First-principles data

## LaTi2FeO6 (R3, rhombohedral)
r²SCAN results
mean density of states in a window of roughly ±0.2 eV centred on EF: 0.522 states/eV per atom
spin polarization near EF: -98.28 %
largest single-site spin moment (m_max): 3.513 μB

## Ta3WSeTe7 (R3m, rhombohedral)
vdW-DF-cx results
calculated band gap Eg: 0.0 eV

## VSiC2 (R3m, rhombohedral)
r²SCAN results
mean density of states in a window of roughly ±0.2 eV centred on EF: 0.488 states/eV per atom
⟨vF⟩: 2.654 10⁵ m/s

## KAuSe2O8 (P-1, triclinic)
PBEsol results
ρ_calc: 3.956 g/cm³
mean nearest-neighbour distance: 1.782 Å
a: 4.377 Å
length of lattice vector b: 5.855 Å
unit-cell parameter c: 9.193 Å
avg. NN distance at the Se site (4 neighbors): 1.682 Å

## W3Se4 (R-3, rhombohedral)
r²SCAN results
ρ_calc: 9.320 g/cm³
mean nearest-neighbour distance: 2.560 Å
a: 9.723 Å
unit-cell parameter c: 11.33 Å
avg. NN distance at the W site (9 neighbors): 2.653 Å

## La4PTe2S (P2/m, monoclinic)
PBEsol results
ΔHf: -1.8 eV atom⁻¹

## FeCdGa5 (Ama2, orthorhombic)
r²SCAN results
remark: doubtful: it includes the strain energy of another functional's geometry
ΔHf: 0.1 eV atom⁻¹

## ordered ZrPtSn0.25Ge0.25Si0.5 (Pm, monoclinic), +2.4% uniaxial strain along [001], other dimensions held
evGW@r2SCAN results
calculated band gap Eg: 1.4 eV

## Ti5WCo4 (P4/mmm, tetragonal), at 4 GPa
r²SCAN results
mean density of states in a window of roughly ±0.2 eV centred on EF: 0.959 states/eV per atom

## FeCoB2 (Amm2, orthorhombic)
r2SCAN+rVV10 results
remark: doubtful
net magnetic moment μ: 0.1 Bohr magnetons per atom

## C10H10Br2N2Pd (C2/m, monoclinic), -3% biaxial strain in the (100) plane
HSE06 results
calculated Eg (direct): 3.686 eV

## Ba2HfGeO6 (P4/mmm, tetragonal)
HSE06 results
average volume per atom: 13 Å3/atom

## ordered Pt2AgIn0.5Ga0.5 (P4/mmm, tetragonal), +1% biaxial strain in the (001) plane
PET-MAD-S 1.6 (machine-learned potential) results
strain energy: 1.606 meV atom⁻¹
mean biaxial stress (tension positive): 1.536 GPa

## Zr4NiGe (P4/mcc), at 6 GPa
r²SCAN results
a: 6.480 Å
unit-cell parameter c: 5.283 Å
ρ_calc: 7.429 g/cm³
mean nearest-neighbour distance: 2.698 Å
avg. NN distance at the Ge site (10 neighbors): 2.786 Å

## LiLuNiPb (F-43m, cubic), +1.5% biaxial strain in the (001) plane
HSE06 results
calculated band gap Eg: 0.3 eV

## ordered Mg0.75Zn0.25O (Cmmm, orthorhombic), on the lattice of Mg3MnO4
PBEsol results
modulus of rigidity (Hill average): 95.78 GPa
Hill-averaged Young's modulus: 236.0 GPa
Poisson's ratio νH in the Hill approximation: 0.232
speed of sound (longitudinal, polycrystalline): 7.962 km s⁻¹
S-wave velocity of the polycrystalline material: 4.702 km s⁻¹
θD^el: 727.4 K

## Zr2TaS6 (C2/m, monoclinic)
r2SCAN+rVV10 results
mean density of states in a window of roughly ±0.2 eV centred on EF: 0.323 states/eV per atom

## CdGaBiSe (R3m, rhombohedral)
PBEsol results
mean density of states in a window of roughly ±0.2 eV centred on EF: 0.037 states/eV per atom
modulus of rigidity (Hill average): 18.53 GPa
Hill-averaged Young's modulus: 48.97 GPa
second-order elastic constant C11: 75.06 GPa
second-order elastic constant C12: 33.09 GPa
second-order elastic constant C13: 27.51 GPa

## ordered LaSb2O4Br0.5Cl0.5 (I4/mmm, tetragonal)
MACE-MPA-0 (machine-learned potential) results
average volume per atom: 17 Å3/atom

## CaVO2H (P4/mmm, tetragonal)
SevenNet-l3i5 (machine-learned potential) results
remark: doubtful: it relaxed to a cell whose proportions differ from the given one's by over 8%
average volume per atom: 11 Å3/atom

## KUCuTe3 (Cmcm, orthorhombic)
HSE06 results
largest single-site spin moment (m_max): 2.035 μB

## Sn2TiGe3Se12 (P1, triclinic)
PBEsol results
average volume per atom: 28 Å3/atom

## NiMo7 (P4/mmm)
WC results
mean density of states in a window of roughly ±0.2 eV centred on EF: 0.884 states/eV per atom

## Na2CdGeO4 (I-4, tetragonal)
rMGGAC results
reciprocal of the direction-averaged inverse hole effective mass: 3.035 m_e

## SiCl2F3I (Cmce, orthorhombic), at 1 GPa
LDA results
reciprocal of the direction-averaged inverse hole effective mass: 1.201 m_e

## In2GaAs3 (I4/mmm, tetragonal)
r2SCAN+rVV10 results
average volume per atom: 21 Å3/atom

## YTaO4 (P-4m2, tetragonal), at 7.5 GPa
HSE06@PBE results
calculated Eg (direct): 4.824 eV
experimental value: YTaO4 (C2/c) at ambient pressure: band gap 5.0 eV (transmittance)

## LiGaS2 (I-42d, tetragonal)
vdW-DF3-opt2 results
average volume per atom: 20 Å3/atom
experimental value: LiGaS2 (Pna21): volume 19.90 Å³/atom (diffraction)

## CsMnCl3 (Pm-3m, cubic), +1.5% biaxial strain in the (001) plane
HSE06 results
largest single-site spin moment (m_max): 4.537 μB

## Ti8Al4CN3 (P-3m1), -1% uniaxial strain along [1-100]
r²SCAN results
mean transverse normal strain: 0.197 %

## Mg6TeSe5 (C2/m, monoclinic)
r²SCAN results
S-wave velocity of the polycrystalline material: 3.161 km s⁻¹
θD^el: 374.7 K

## Ba3SSe2 (P-3m1), +2% biaxial strain in the (11-20) plane
HSE06 results
out-of-plane strain normal to (11-20): -1.387 %